When Au3Ag2 (C2/m) (+1.2% biaxial strain in the (001) plane) is calculated with r2SCAN meta-GGA, the lattice constant a is 9.743 Å, the lattice constant b is 2.946 Å, the lattice constant c is 7.099 Å, the density is 15.28 g/cm³, the mean distance to the nearest neighbour is 2.886 Å and the shortest distance from Ag to its first shell of neighbours is 2.898 Å. When TiVMoCo (Imm2) is calculated with r2SCAN meta-GGA, the lattice constant a is 4.239 Å, the lattice constant b is 4.242 Å, the lattice constant c is 5.997 Å, the density is 7.814 g/cm³, the mean distance to the nearest neighbour is 2.596 Å and the mean distance from Mo to its 8 nearest neighbours is 2.597 Å. When Mg$_3$Se$_2$Te (Imm2) is calculated with HSE06 hybrid DFT, the lattice constant a is 4.331 Å, the lattice constant b is 13.00 Å, the lattice constant c is 6.106 Å, the density is 3.464 g/cm³ and the mean distance to the nearest neighbour is 2.612 Å. We ran r2SCAN meta-GGA on Mg$_2$STe (P3m1) (at 4 GPa) and found that its lattice constant a is 4.183 Å, its lattice constant c is 6.789 Å, its density is 3.362 g/cm³, its mean distance to the nearest neighbour is 2.480 Å, its shortest distance from S to its first shell of neighbours is 2.392 Å and its longest distance from S to its first shell of neighbours is 2.476 Å. We ran r2SCAN meta-GGA on Cs$_2$MoO$_2$S$_2$ (C2/c) (-2.4% biaxial strain in the (001) plane) and found that its lattice constant a is 11.69 Å, its lattice constant b is 7.547 Å, its lattice constant c is 10.12 Å, its density is 3.856 g/cm³, its mean distance to the nearest neighbour is 2.254 Å and its shortest distance from Cs to its first shell of neighbours is 3.048 Å. We ran r2SCAN meta-GGA on CsTlTe (P3m1) and found that its lattice constant a is 5.095 Å, its lattice constant c is 6.165 Å, its density is 5.569 g/cm³, its mean distance to the nearest neighbour is 3.407 Å and its mean distance from Tl to its 3 nearest neighbours is 3.221 Å. We ran HSE06 hybrid DFT on In$_2$Al$_3$P$_4$Sb (R3m) (+1% biaxial strain in the (11-20) plane) and found that its lattice constant a is 4.110 Å, its lattice constant c is 50.72 Å, its density is 3.766 g/cm³, its mean distance to the nearest neighbour is 2.463 Å, its shortest distance from Al to its first shell of neighbours is 2.375 Å and its longest distance from Al to its first shell of neighbours is 2.675 Å. We ran r2SCAN+D3(BJ) on BiSI (P3m1) and found that its lattice constant a is 4.144 Å, its lattice constant c is 6.619 Å, its density is 6.207 g/cm³, its mean distance to the nearest neighbour is 2.903 Å and its mean distance from I to its 3 nearest neighbours is 3.225 Å. Measurements on BiSI (paraelectric phase I, Pnma) find a density of 6.6 g/cm³. When Cs$_3$BO$_3$ (P6$_3$/m) is calculated with r2SCAN meta-GGA, the lattice constant a is 10.59 Å, the lattice constant c is 4.276 Å, the density is 3.656 g/cm³, the mean distance to the nearest neighbour is 2.049 Å and the mean distance from O to its nearest neighbour is 1.392 Å. When MoO$_3$-II (P2$_1$/m) (+3% biaxial strain in the (001) plane) is calculated with r2SCAN+rVV10, the lattice constant a is 4.023 Å, the lattice constant b is 3.787 Å, the lattice constant c is 6.829 Å, the density is 4.746 g/cm³, the mean distance to the nearest neighbour is 1.763 Å and the shortest distance from O to its first shell of neighbours is 1.672 Å. In the lab, MoO3 (P21/m) shows a = 3.954, b = 3.687, c = 7.095 Å (on the paper's own axes). In the lab, unstrained MoO3 (Pnma) shows a density of 4.696 g/cm³ (299 K). We ran r2SCAN meta-GGA on Pb2SSe (C2/m) and found that its lattice constant a is 14.25 Å, its lattice constant b is 4.295 Å, its lattice constant c is 7.440 Å, its density is 7.780 g/cm³, its mean distance to the nearest neighbour is 3.017 Å and its β of the conventional cell is 100.0 °. When SiGeN$_2$O (P1) (+0.75% biaxial strain in the (001) plane) is calculated with HSE06 hybrid DFT, the lattice constant a is 5.325 Å, the lattice constant b is 5.502 Å, the lattice constant c is 5.680 Å, the density is 3.880 g/cm³, the mean distance to the nearest neighbour is 1.704 Å and the shortest distance from Si to its first shell of neighbours is 1.637 Å. When Fr2Tl2I3Br (Pm) (+2% uniaxial strain along [001]) is calculated with HSE06 hybrid DFT, the lattice constant a is 8.985 Å, the lattice constant b is 5.214 Å, the lattice constant c is 9.321 Å, the density is 5.299 g/cm³, the mean distance to the nearest neighbour is 3.610 Å and the shortest distance from Tl to its first shell of neighbours is 3.539 Å. We ran r2SCAN+rVV10 on SrPb$_2$O$_2$I$_2$ (C2/m) (+2% biaxial strain in the (001) plane) and found that its lattice constant a is 13.68 Å, its lattice constant b is 4.184 Å, its lattice constant c is 8.712 Å, its density is 6.497 g/cm³, its mean distance to the nearest neighbour is 2.557 Å and its shortest distance from I to its first shell of neighbours is 3.247 Å. We ran r2SCAN meta-GGA on AlAsS4 (I-4) and found that its lattice constant a is 5.694 Å, its lattice constant c is 8.936 Å, its density is 2.639 g/cm³ and its mean distance to the nearest neighbour is 2.195 Å. We ran r2SCAN meta-GGA on Rb2HOCl (P21/m) and found that its lattice constant a is 6.635 Å, its lattice constant b is 4.448 Å, its lattice constant c is 8.604 Å, its density is 3.067 g/cm³, its mean distance to the nearest neighbour is 2.114 Å and its β of the conventional cell is 107.7 °.